DFT results

Compound  Space group  Case  Method  Theoretical E_gap [eV]  measured
2H-WSSe  P63mc  -  GLLB-SC  1.26  WSSe (P3m1): optical gap 1.84 eV (film, 1 layer, photoluminescence band centre)
In2AlAs2Sb  P3m1, No. 156  -  MS2  0.30  -
aluminum nitride  -  (110) slab, thickness ~11 Å, Ga replacing the outermost Al atoms  HSE06@PBE  3.74  -
PtNiCu2  Cm  -  BLYP  0.00  -
InN  F-43m  (110) surface, 7.1 Å film  LDA  0.63  bulk InN (zincblende, F-43m): band gap 0.61 eV (direct)
CsCl-type cesium bromide  Pm-3m, No. 221  -  revPBE+D3  4.38  band gap 7.3 eV (CsCl type, mostly low-temperature values)
lead selenide  Cmcm, No. 63  two-dimensional (2D) nanosheet, 2 layers thick  HSE06@PBE  1.50  bulk PbSe (Fm-3m): band gap 0.27 eV (approximate)
CuGaSSe(010) surface  Cc, No. 9  11.7 Å thick  PBE  1.00  bulk CuGaSSe (I-42d): optical gap 1.92 eV (absorption)
rutile SnO2  P42/mnm  (100) surface, 9.7 Å film  HSE06@PBE  2.97  bulk SnO2 (tetragonal, P42/mnm): band gap 3.6 eV
O3I  P-1, No. 2  -  PBE0@PBE  3.86  -
NiW  -  (110) slab, thickness ~9 Å, Mn replacing the outermost W atoms  PBEsol  0.00  -
BaZnOSe  Pm, No. 6  -  HSE03  1.73  -
W2Al2BiSb  Amm2  -  PBE  0.00  -
Al4PAs3(010) surface  Cm, No. 8  10.0 Å thick  HSE06@PBE  1.52  -
BaCu(10-10) surface  P63/mmc, No. 194  11.7 Å thick  LDA  0.00  -
LaPtIn(10-10) surface  P-62m, No. 189  20.2 Å thick  PBE  0.00  bulk LaPtIn (P-62m): band gap 0 eV (a metal, no gap)